Computed values

a (210)-oriented HfTiNb2 surface (space group F-43m, No. 216) was studied in PBEsol, where its electron work function equals 3.9 eV.
The (111) surface of FeSi2 (space group P4/mmm) was studied in r2SCAN, where its electron work function equals 4.9 eV. In experiments on FeSi2 (Cmce), the work function is 4.7 eV (film, ultraviolet photoelectron spectroscopy).
a (11-23)-oriented InSnBi surface (space group P63/mmc, No. 194) was studied in r2SCAN+rVV10, where its electron work function equals 4.1 eV.
Within r2SCAN, a (010)-oriented SrLaRh2O6 surface (space group Pmn21, No. 31) is found to have an electron work function of 4.9 eV.
a (112)-oriented FeCoNi2 surface (space group I4/mmm, No. 139) was studied in r2SCAN, where its electron work function equals 4.9 eV.
a (201)-oriented CaY3O2N2 surface (space group C2/m, No. 12) was studied in r2SCAN, where its electron work function equals 2.7 eV.
a (211)-oriented HfBeGa2 surface (space group P4/mmm, No. 123) was studied in PBEsol, where its electron work function equals 4.2 eV.
Within PBEsol, a (130)-oriented NbMo2C2 surface (space group Cmcm, No. 63) is found to have an electron work function of 4.1 eV.
Within r2SCAN, a (112)-oriented HfTiPt4Zn2 surface (space group P4/mmm, No. 123) is found to have an electron work function of 4.5 eV.
The (102) surface of ScNbB4 (space group Immm) was studied in r2SCAN, where its electron work function equals 4.1 eV.
Within r2SCAN, a (101)-oriented PtAu4 surface (space group I4/m, No. 87) is found to have an electron work function of 5.1 eV.
a (21-30)-oriented ReB2-type RuB2 surface was studied in r2SCAN+rVV10, where its electron work function equals 5.2 eV.
a (310)-oriented HgTe3 surface (space group Im-3m, No. 229) was studied in r2SCAN+rVV10, where its electron work function equals 4.6 eV.
a (103)-oriented Zr6ON2 surface (space group Pnnm, No. 58) was studied in r2SCAN, where its electron work function equals 3.2 eV.
a (11-20)-oriented KGa5SnAsP5 surface (space group P3m1, No. 156) was studied in r2SCAN, where its electron work function equals 4.6 eV.
Within r2SCAN, a (001)-oriented WNiB2 surface (space group Pnma, No. 62) (spin-unpolarized) is found to have an electron work function of 5.0 eV.
Within r2SCAN, a (210)-oriented ScHfAu4 surface (space group P4/mmm, No. 123) is found to have an electron work function of 4.1 eV.
a (103)-oriented TiNb2C3 surface (space group Immm, No. 71) was studied in r2SCAN, where its electron work function equals 3.6 eV.
Within r2SCAN, a (100)-oriented SrRh2Sb2 surface (space group P4/nmm, No. 129) is found to have an electron work function of 3.9 eV.
Within r2SCAN, a (010)-oriented HfTaWGe surface (space group Cmcm, No. 63) is found to have an electron work function of 3.4 eV.
Within r2SCAN, a (10-12)-oriented Lu2ZrN3 surface (space group P-3m1, No. 164) is found to have an electron work function of 1.9 eV.
a (110)-oriented Cs8Te surface (space group I4/m, No. 87) was studied in r2SCAN, where its electron work function equals 1.9 eV.
The (11-23) surface of NbC6 (space group R-3m) was studied in r2SCAN, where its electron work function equals 3.8 eV.
Within r2SCAN, the (10-14) surface of Pd3S2 (space group R32) is found to have an electron work function of 5.4 eV.
Within r2SCAN, the (310) surface of LiAuSb (space group F-43m) is found to have an electron work function of 4.4 eV.
Within r2SCAN, a (110)-oriented Na2BaO surface (space group P4/nmm, No. 129) is found to have an electron work function of 2.1 eV.
Within r2SCAN, the (101) surface of Ni2Pt (space group Immm) is found to have an electron work function of 5.0 eV.
a (110)-oriented ReRuB surface (space group Cmmm, No. 65) was studied in r2SCAN, where its electron work function equals 5.3 eV.
a (111)-oriented CoNi surface (space group Pmma, No. 51) was studied in r2SCAN, where its electron work function equals 4.8 eV.
a (10-10)-oriented Re2C surface (space group P63/mmc, No. 194) was studied in r2SCAN+rVV10, where its electron work function equals 5.0 eV.
Within r2SCAN, the (0001) surface of NaIrO2 (space group R-3m) is found to have an electron work function of 1.9 eV.
a (001)-oriented Hf2MoTe2 surface (space group I4/mmm, No. 139) was studied in r2SCAN+rVV10, where its electron work function equals 4.0 eV.